Simulation summary

* elpasolite Cs2AgScBr6: HSEsol computed band-gap energy 4.1 eV
* orthorhombic HfZrGe4 (Amm2): r2SCAN density 8.60 g/cm3, decomposition energy (negative if stable) -1 meV atom⁻¹, cohesive energy 5.15 eV/atom, N(EF) 0.27 per eV per atom
* monoclinic La2IrGa(20-1) slab (P2_1/m): r2SCAN work function Φ 2.6 eV
* Bi15GaZr16O56 (R-3m): HSE06 computed band-gap energy 4.0 eV
* FeNi4 (Cmmm): r2SCAN maximum on-site magnetic moment 3.15 μB, magnetic polarization J 1.29 T, magnitude of the spin polarisation of the Fermi-level density of states 58 %, energy by which FM order is favored over the best competing order 30 meV per magnetic atom [experiment: FeNi4 (Fm-3m): saturation magnetisation 1.06 T]
* triclinic Fe21O23 (P1): r2SCAN+U maximum on-site magnetic moment 3.94 μB, magnetic polarization J 0.00 T, energy by which FM order is favored over the best competing order -45 meV per magnetic atom
* orthorhombic Pd3Ag4(001) slab (Immm): r2SCAN work function Φ 4.5 eV
* tetragonal Ti4Ga2AlGe5 (I-4m2), N_i: r2SCAN binding energy for single-N insertion 0.78 eV, effective volume of one added nitrogen atom 8.1 Å^3, difference in total cell magnetic moment (with minus without one interstitial N atom) 0.00 μB
* ScO2 (C2/m): r2SCAN ε_elec from r2SCAN 4.47
* Pt2B (P63/mmc): r2SCAN net spin moment 0.0 μ_B/atom
* rhombohedral TaNb2Be9 (R-3m): r2SCAN average energy of a set of vacancies 1.98 eV
* ZrTiN (Pmmn), interstitial Cl: r2SCAN binding energy for single-Cl insertion 0.89 eV, effective volume of one added chlorine atom 13.2 Å^3, difference in total cell magnetic moment (with minus without one interstitial Cl atom) 0.00 μB
* monoclinic Ga4V2O9(100) slab (C2/m), on: anion: r2SCAN+U ΔE_H* (anion site) 0.47 eV
* tetragonal MgHfN2 (I4_1/amd): r2SCAN density 8.59 g/cm3, decomposition energy (negative if stable) -158 meV atom⁻¹, cohesive energy 6.09 eV/atom
* tetragonal ZrSe (P4/nmm): r2SCAN formation enthalpy -1.4 eV/atom
* triclinic Cu8Ga7TaO16 (P1): r2SCAN density 6.39 g/cm3, decomposition energy (negative if stable) 243 meV atom⁻¹, cohesive energy 4.66 eV/atom
* CdIn2GeN4 (I-42m): HSE06 computed minimum direct band gap 1.14 eV, bandgap calculated with spin–orbit coupling (SOC) 1.14 eV
* Li2GeN2 (I-42d): r2SCAN shear elastic modulus 61 GPa, modulus of elasticity 155 GPa
* TaSe2 (P-6m2): rev-vdW-DF2 volume 22 A^3/atom [experiment: TaSe2 (P63/mmc): volume 21.75 Å³/atom (diffraction)]
* cubic SrTiO3 (Pm-3m), neutral V_O, under oxygen-rich conditions: r2SCAN formation energy 5.0 eV
* triclinic Ca2V2O7 (P-1), F_i: r2SCAN binding energy for single-F insertion 0.76 eV, effective volume of one added fluorine atom -1.2 Å^3, difference in total cell magnetic moment (with minus without one interstitial F atom) 1 μB
* tetragonal Al4C2SeS (I-4): HSE06 computed minimum direct band gap 2.28 eV, bandgap calculated with spin–orbit coupling (SOC) 2.24 eV, density 3.20 g/cm3, decomposition energy (negative if stable) 8 meV atom⁻¹
* orthorhombic BiSc6S4 (Cmcm): r2SCAN+rVV10 density 4.70 g/cm3, decomposition energy (negative if stable) 18 meV atom⁻¹, cohesive energy 5.39 eV/atom, N(EF) 0.52 per eV per atom
* trigonal Ti2W (P-3m1): r2SCAN density 9.47 g/cm3, decomposition energy (negative if stable) 46 meV atom⁻¹, cohesive energy 5.77 eV/atom, N(EF) 1.02 per eV per atom
* Heusler Ni2TiGa: PBEsol bulk modulus K 187 GPa
* CsCl-type IrGa (Pm-3m): r2SCAN computed band-gap energy 0.0 eV
* tetragonal Ba2TiSi2O8(210) slab (P4bm): r2SCAN (remark: from the mean of two faces 2.0 eV apart; about 0.8 eV less on a face of like energy; a learned potential puts a cut that couldn't be used 0.43 J/m² lower) electron affinity Eea calculated with a semilocal XC functional 2.24 eV, semi-local DFT ionization potential (IP) 6.64 eV
* cubic SrPdSi (P2_13), neutral V_Sr, under strontium-rich conditions: r2SCAN formation energy 3.3 eV
* parakeldyshite (Na2ZrSi2O7) (P-1): an optimally tuned hybrid (PBE-based, with a spin-orbit correction) computed direct–fundamental bandgap difference (optimally tuned hybrid functional) 0.00 eV
* tetragonal Sc3Ir5Si2 (P4/mbm): r2SCAN+rVV10 bulk modulus K 210 GPa
* SrSn3O4 (P-62c): r2SCAN formation enthalpy -1.8 eV/atom
* hexagonal LaNiAs (P6_3/mmc): r2SCAN net spin moment 0.0 μ_B/atom